{"formula": "Ba1 Cl1 O1", "sg": "#12", "xc": "rev-vdW-DF2", "hole mass (harmonic mean over directions) [m_e]": 5.588}
{"formula": "Al-Ti-Pt compound AlTiPt6", "sg": "#123", "xc": "DFT (PBEsol)", "resistivity at 300 K [μΩ cm]": 27.5}
{"formula": "CsBrF6", "sg": "R-3m", "case": "+0.75% biaxial strain in the (11-20) plane", "xc": "hybrid DFT (HSE06)", "computed smallest direct gap [eV]": 5.342}
{"formula": "Sc2InSe (scandium indium selenide)", "sg": "#166", "xc": "hybrid DFT (HSE06)", "remark": "doubtful: it includes the strain energy of another functional's geometry", "formation energy [eV per atom]": -1.12}
{"formula": "Hf-In compound HfIn2", "sg": "#123", "xc": "DFT (r2SCAN)", "remark": "doubtful: two programs disagree under PBEsol", "resistivity at 300 K [μΩ cm]": 16.9}
{"formula": "Rb2O (rubidium oxide)", "sg": "#194", "xc": "DFT (r2SCAN)", "remark": "doubtful: it includes the strain energy of another functional's geometry", "energy relative to the Fm-3m structure [meV/atom]": 50.28}
{"formula": "Mg2PtAuGa", "sg": "C2/c", "xc": "PET-OMat-S (machine-learned potential)", "bulk modulus [GPa]": 86}
{"formula": "Au3VTe4 (gold vanadium telluride)", "sg": "#215", "xc": "AK13", "remark": "doubtful", "mean electron effective mass [electron masses]": 1.51}
{"formula": "Al6 As1 P2 Sb3", "sg": "#156", "xc": "DFT (PBEsol)", "shear modulus (Hill average) [GPa]": 34.28, "Young's modulus (Hill average) [GPa]": 87.34, "elastic constant C11 [GPa]": 115.1, "elastic constant C12 [GPa]": 40.07, "elastic constant C13 [GPa]": 35.04}
{"formula": "Ca-Mg-Cu compound CaMgCu", "sg": "#129", "xc": "DFT (r2SCAN)", "density of states within about 0.2 eV of the Fermi level [states/eV per atom]": 0.538, "Drude plasma energy (mean over directions) [eV]": 5.686, "Drude plasma energy (in the basal plane) [eV]": 6.225, "Drude plasma energy (along c) [eV]": 4.415, "resistivity times mean free path, ρλ (mean over directions) [10⁻¹⁶ Ω m²]": 11.45, "resistivity times mean free path, ρλ (in the basal plane) [10⁻¹⁶ Ω m²]": 9.666}
{"formula": "rhombohedral NiF3", "sg": "R-3c", "xc": "DFT (PBEsol)", "remark": "doubtful: the cell's symmetry or starting geometry may have kept it from a lower structure", "highest zone-centre vibration of the computed cell [cm⁻¹]": 560.2}
{"formula": "CsCl-type KH", "sg": "Pm-3m", "case": "-2.4% biaxial strain in the (001) plane", "xc": "DFT (PBEsol)", "volume [Å³ per atom]": 17.7, "expt.": "unstrained KH (Fm-3m): volume = 23.15 Å³/atom (diffraction)"}